Calculations on NiCoB₂ (Pmc2₁, No. 26) with HSE yield a DOS within ~0.4 eV of EF of 0.351 states/eV per atom, a polycrystalline shear modulus in the Voigt-Reuss-Hill approximation of 137.1 GPa, a polycrystalline Young's modulus (Hill) of 358.1 GPa, a highest zone-center phonon frequency of the computed cell of 774.2 1/cm, a Voigt-Reuss-Hill Poisson ratio ν_VRH of 0.306 and a longitudinal wave velocity of the polycrystalline aggregate of 8.055 km s⁻¹.

With LDA, we obtain for a (110)-oriented NiPt₃Fe₄ surface (P4/mmm, No. 123) (9.4 Å film) (remark: doubtful: it includes the strain energy of another functional's geometry) a surface energy of 2.9 J m-2.

Calculations on a V_As× center in Pd₅ZrAs (P4/mmm, No. 123) (28-atom cell) with HSE yield a DOS within ~0.4 eV of EF of 0.194 states/eV per atom.

With GGA-PBEsol, we obtain for Sn₂Au₃Sr (C2/m, No. 12) (remark: without LO-TO splitting) a top zone-centre optical mode of 166 1/cm.

With HSE, we obtain for a Ti_Ta center in MoWTaP₃ (R3, No. 146) (1 in 4) a DOS within ~0.4 eV of EF of 0.382 states/eV per atom.

With LDA, we obtain for a neutral Se vacancy in Mg2Cd2S3Se (R3m) (32-atom cell, from the pure elements) (remark: doubtful: it includes the strain energy of another functional's geometry) a defect formation energy of 3.0 eV.

With HISS, we obtain for a (110)-oriented AlAu₃Pd surface (C2/m, No. 12) (11.4 Å film) a workfunction of 4.8 eV.

With HSE, we obtain for a V_Na× center in Na₂FrSbS₄ (I4̄2m, No. 121) (32-atom cell) a calculated maximum gap around the Fermi energy of 3.242 eV, a calculated HOMO-LUMO energy gap ΔEHL of 0.000 eV, a M_tot per cell of 1 μB and a highest spin moment of any atom of 0.113 μB.

Measurements on bulk Cs2SnCl6 (Fm-3m) find an optical gap of 4.39 eV (powder, UV-vis absorption edge). Calculations on the (101̄0) face of Cs₂SnCl₆ (cesium chlorostannate) (P3̄m1, No. 164) (12.5 Å film) with GGA-PBEsol yield a calculated bandgap of 2.7 eV.

Calculations on a (100)-oriented Ni₅Co₄ surface (I4/mmm, No. 139) (11.0 Å film) with HSE (remark: doubtful: it includes the strain energy of another functional's geometry) yield a surface energy of 1.9 J m-2.

With r²SCAN, we obtain for a (101)-oriented In₈Zn surface (I4/mmm, No. 139) (8.2 Å film) (remark: doubtful) a DOS within ~0.2 eV of EF of 0.394 states/eV per atom.

With HSEsol, we obtain for a Ge_Ta center in TaSi₂ (tantalum disilicide) (P3₁12, No. 151) (1 in 9) (remark: doubtful: the average over energy may be far from the value at the Fermi level itself, and can even change the other way) a DOS within ~0.4 eV of EF of 0.236 states/eV per atom.

With AM05, we obtain for a neutral N vacancy (next to 3 Nb and 3 Ta) in ZrTa2NbN4 (P-6m2) (32-atom cell) a DOS within ~0.4 eV of EF of 0.357 states/eV per atom.

With GGA-PBEsol, we obtain for a V_Cr× center in CrMoWC₃ (P3m1, No. 156) (24-atom cell) (remark: doubtful: the average over energy may be far from the value at the Fermi level itself, and can even change the other way) a DOS within ~0.4 eV of EF of 0.371 states/eV per atom.

With HSE, we obtain for a (100)-oriented ZnCdS₂ surface (P4̄m2, No. 115) (17.7 Å film) a calculated minimum direct band gap of 2.683 eV.

Calculations on Mg₂Pb₈Te₅SSe₄ (Amm2, No. 38) with GGA-PBEsol (remark: doubtful: the gap is so narrow that the bands may be inverted) yield an electron band mass of 0.28 m_0.

Calculations on the (11-20) surface of LaPtPdIn (P-6m2) (4.6 Å film) with HSE yield a calculated bandgap of 0.0 eV.

Calculations on a Sb_As center in BiAsSe₃ (R3m, No. 160) (1 in 7) with r2SCAN+rVV10 (remark: doubtful: the cells may differ in a second way, such as a distortion that only some of them made, so their differences needn't come from the stated change) yield an a of 4.054 Å, a lattice constant c of 28.89 Å, an average bond length at the dopant site (6 nearest neighbors) of 2.954 Å and a ΔV/V (per-atom volumes) of 5.674 %.

With GGA-PBEsol, we obtain for a (112̄0)-oriented hexagonal holmium sesquioxide surface (5.4 Å film) (remark: not the ground state) a CBM depth below vacuum of 3.0 eV.

With LDA, we obtain for a (010)-oriented Mo₂Ti₂CN surface (Imm2, No. 44) (6.3 Å film) (remark: doubtful: it includes the strain energy of another functional's geometry) a surface energy of 2.4 J m-2.

Calculations on Cs2Hg3Sn2S8 (P-1) with HSE yield a calculated maximum gap around the Fermi energy of 2.683 eV and a calculated HOMO-LUMO energy gap ΔEHL of 2.683 eV.

Calculations on a Si_Ga center (site 2 of 3) in Ga₄Zn₃La₂Mg (C222, No. 21) (1 in 12) with r2SCAN+SOC (remark: doubtful: it includes the strain energy of another functional's geometry) yield a ΔE_sub of 0.4 eV.

Calculations on a (110)-oriented Ru₅Nb₂Ti₃ surface (P2/m, No. 10) (5.6 Å film) with HISS yield a calculated bandgap of 0.0 eV.

Calculations on a (112̄0)-oriented SnY₂N surface (R3̄m, No. 166) (7.0 Å film) with r²SCAN yield an avg. NN distance rNN of 2.475 Å, a film thickness (nucleus to nucleus) of 5.717 Å and a minimum interatomic distance of 2.237 Å.